Calculated properties

When ordered Hf0.5Ti1.5N in Amm2 ((010) in-plane biaxial strain of +1%, no out-of-plane cell relaxation) is calculated with GGA-PBE, the density of states within about 0.2 eV of the Fermi energy is 0.484 states/eV per atom.
When HfZr6TiN8 in P2/m is calculated with r²SCAN, the density of states within about 0.4 eV of the Fermi energy is 0.331 states/eV per atom.
When HfO2 in P42/nmc is calculated with GW (G0W0 from PBE), the computed electronic band gap is 6.16 eV. As measured, HfO2 (phase not stated) has a band gap of 5.6 eV (approximate, gate dielectric).
When Cr2OSI2 in Pmm2 is calculated with r2SCAN+rVV10, the a is 3.558 Å, the unit cell dimension b is 4.418 Å, the lattice constant c is 8.857 Å, the crystallographic density Dx is 4.841 g/cm³, the mean distance to the closest neighbouring atom is 2.367 Å and the minimum first-shell coordination distance d_min of Cr is 2.158 Å.
We ran GGA-PBEsol on TaTiO4 in Cmmm and found that its density of states within about 0.2 eV of the Fermi energy is 0.539 states/eV per atom, its spin polarisation in the vicinity of the Fermi level is 37.78 % and its largest atomic spin magnetic moment is 0.394 μB.
When ordered Hf0.25Zr0.5Ti0.25O2 in I-4 (+0.5% biaxial strain parallel to (110)) is calculated with SevenNet-l3i5 (machine-learned potential), the average volume per atom is 11.4 Å3/atom.
We ran LDA on an isolated sheet of ZrS2 and found that its valence band maximum below the vacuum level is 6.55 eV.
We ran GGA-PBEsol on AgCl in P63mc and found that its computed electronic band gap is 1.36 eV. In the lab, AgCl (rock-salt, Fm-3m) shows a band gap of 3.2 eV (300 K, indirect).
When FeCoPd2 in I-4m2 is calculated with AM05, the magnetic moment is 1.36 Bohr magnetons per atom.
When YInO3 in P3m1 is calculated with GGA-PBE, the electron band mass is 0.29 mₑ.
We ran r²SCAN on ZnBaOS in Cmcm ([100] axis strained uniaxially by -3%) and found that its a is 3.835 Å, its unit cell dimension b is 13.12 Å, its lattice constant c is 6.131 Å, its crystallographic density Dx is 5.398 g/cm³, its mean distance to the closest neighbouring atom is 2.276 Å and its minimum first-shell coordination distance d_min of S is 2.299 Å. In the lab, ZnBaOS (Cmcm) shows a = 3.962, b = 12.854, c = 6.117 Å (240 K, diffraction, on the paper's own axes).
We ran GGA-PBE on L12 PtNi3 in Pm-3m and found that its C12 is 165.2 GPa, its C44 is 121.9 GPa, its largest atomic spin magnetic moment is 0.719 μB, its Poisson's ratio (Hill) is 0.306, its polycrystalline longitudinal elastic wave velocity vl is 5.077 km/s and its transverse sound velocity vt of the polycrystalline aggregate is 2.683 km/s.
When InBN2 in R3m is calculated with GGA-PBEsol, the average volume per atom is 10.4 Å3/atom.
We ran PET-OMAD-S+D3(BJ) (machine-learned potential) on Bi2Te3 in R-3m (-2.25% biaxial strain parallel to (0001)) and found that its average volume per atom is 30.9 Å3/atom. Experimentally, unstrained Bi2Te3 (R-3m) has a volume of 33.87 Å³/atom (diffraction).
When Bi2SnSe4 in I-4m2 is calculated with PET-OMat-S (machine-learned potential), the minimum optical phonon frequency ω_min at the Γ point (imaginary modes negative) is -79.04 cm⁻¹.
When AgNi2Pt6Fe3 in C2/m (-1.2% biaxial strain parallel to (010)) is calculated with SevenNet-0 (machine-learned potential), the average volume per atom is 14.1 Å3/atom.
When Bi3AgNa2S6 in C2/m (-0.5% biaxial strain parallel to (001)) is calculated with HSE (remark: doubtful: the step to a band edge, which was taken from another method's bands, may not hold here), the computed electronic band gap is 1.56 eV.
When ZrAgZnC2 in I-4m2 is calculated with revPBE, the average volume per atom is 19.5 Å3/atom.
When NbRu in P4/mmm (-0.5% uniaxial strain along [110]) is calculated with GGA-PBE, the average volume per atom is 16.1 Å3/atom. In the lab, unstrained NbRu (P4/mmm) shows a volume of 15.21 Å³/atom (diffraction).
When W3ReS8 in Pmm2 (-2.4% uniaxial strain along [001]) is calculated with PBE+D3(BJ), the density of states within about 0.4 eV of the Fermi energy is 0.233 states/eV per atom, the elastic strain energy is 6.561 meV/atom and the axial stress under uniaxial loading (tensile positive) is -5.171 GPa.
We ran PET-MAD-S 1.6 (machine-learned potential) on ordered Ga0.25Al0.75N in Pm ([100] axis strained uniaxially by -2%) and found that its elastic strain energy is 4.401 meV/atom and its axial stress under uniaxial loading (tensile positive) is -6.504 GPa.
We ran PBE0@PBE on AlGaO3 in R-3 (R-3-type order, 62% pairs of dissimilar atoms) and found that its computed electronic band gap is 6.46 eV. Experimentally, AlGaO3 (alloy, R-3c) has a band gap of 6.45 eV (film, XPS energy-loss onset).
We ran GGA-PBE on CdSn2SeTe2 in P3m1 and found that its formation energy is -0.36 eV per atom.
We ran GGA-PBEsol on Sn2Co2CuAg3 in P-4m2 and found that its formation energy is 0.16 eV per atom.